First-principles data

NaAl<sub>11</sub>N<sub>12</sub> in No. 1, middle one of the dopant pairs by r2SCAN -> maximum local spin moment 0.566 Bohr magnetons
TiVCl<sub>6</sub> in No. 12 by r2SCAN -> maximum local spin moment 2.239 Bohr magnetons
CdI2-type VBr2 in P-3m1 by LDA (remark: not the ground state) -> maximum local spin moment 2.529 Bohr magnetons
UPd2S4 in C2/c by r2SCAN -> maximum local spin moment 1.963 Bohr magnetons
Pu<sub>2</sub>Ir<sub>3</sub>Rh<sub>3</sub>B<sub>4</sub> in No. 191, zirconium incorporated on the plutonium sublattice (next to 6 B, 2 Pu and 12 Rh), substituted fraction x = 1/4 by PBEsol (remark: doubtful) -> maximum local spin moment 4.729 Bohr magnetons
Hg<sub>2</sub>NiTeO<sub>6</sub> in No. 148 by BEEF-vdW (remark: not the ground state) -> maximum local spin moment 1.589 Bohr magnetons
ZnTa2O6 in P42/mnm, C substituting for O (site 1 of 2), 8.33% C by HSE06 (remark: doubtful: two programs disagree under PBEsol) -> maximum local spin moment 1.036 Bohr magnetons
(10-10)-oriented Fe<sub>2</sub>Rh<sub>3</sub>Cu surface in No. 164, 10.8 Å thick film by PBEsol (remark: doubtful: the cell's symmetry or starting geometry may have kept it from a lower structure) -> maximum local spin moment 3.202 Bohr magnetons
inverse perovskite rubidium auride oxide, neutral hydrogen interstitial, supercell size: 40 atoms by r²SCAN+D3(BJ) -> maximum local spin moment 0.094 Bohr magnetons
EuZnSbF, (100) film, about 8 Å thick, with As for the outermost Sb by r2SCAN -> maximum local spin moment 6.589 Bohr magnetons
AgNCO in P21/m, Sb substituting for O, 1 in 8 by LDA (remark: doubtful: differences from other cells or methods may come from unequal k-meshes, smearings or other settings) -> maximum local spin moment 0.419 Bohr magnetons
Ba3In2WO9 in P-3m1, neutral In-on-Ba antisite (site 2 of 2), 45-atom cell by r2SCAN (remark: doubtful) -> maximum local spin moment 0.199 Bohr magnetons
gadolinium(III) oxide (Gd<sub>2</sub>O<sub>3</sub>), film with its surfaces parallel to the (0001) planes, t ≈ 12 Å, outermost O atoms replaced with Se by LDA (VWN) -> maximum local spin moment 6.875 Bohr magnetons
cubic perovskite cesium manganese trichloride by r2SCAN -> maximum local spin moment 4.536 Bohr magnetons
CrPS4 in C2/m, sheet, 1 layer by HSE06 -> maximum local spin moment 2.846 Bohr magnetons
VNbO<sub>4</sub> in No. 15 by TASK -> maximum local spin moment 1.889 Bohr magnetons
CdCo<sub>2</sub>F<sub>6</sub> in No. 162 by r2SCAN -> maximum local spin moment 2.695 Bohr magnetons
In<sub>2</sub>Ga<sub>2</sub>ZnCuO<sub>8</sub> in No. 6 by HSE06 -> maximum local spin moment 0.775 Bohr magnetons
(11-20)-oriented CoPd surface in No. 187, 6.6 Å thick film by HSE12s -> maximum local spin moment 2.645 Bohr magnetons
Ca2MnSbO6 in C2/m by r²SCAN+rVV10 (remark: not the ground state) -> maximum local spin moment 3.425 Bohr magnetons
(11-20)-oriented MgInVCl<sub>6</sub> surface in No. 149, 9.5 Å thick film by r2SCAN (remark: doubtful: the result may have an error that comes from the set-up or the analysis) -> maximum local spin moment 1.830 Bohr magnetons
(100)-oriented Rb<sub>2</sub>NiCl<sub>5</sub> surface in No. 107, 7.0 Å thick film by r²SCAN+rVV10 -> maximum local spin moment 0.848 Bohr magnetons
nickel(II) tungstate (NiWO<sub>4</sub>) in No. 12 by r2SCAN -> maximum local spin moment 1.675 Bohr magnetons [experimental value: NiWO4 (P2/c): ordered moment 2.25 μB (single crystal, for Ni, single-crystal neutron diffraction)]
SrMn2F6 in P-31m, (10-11) surface, 7.0 Å film by r2SCAN (remark: doubtful: the result may have an error that comes from the set-up or the analysis) -> maximum local spin moment 4.377 Bohr magnetons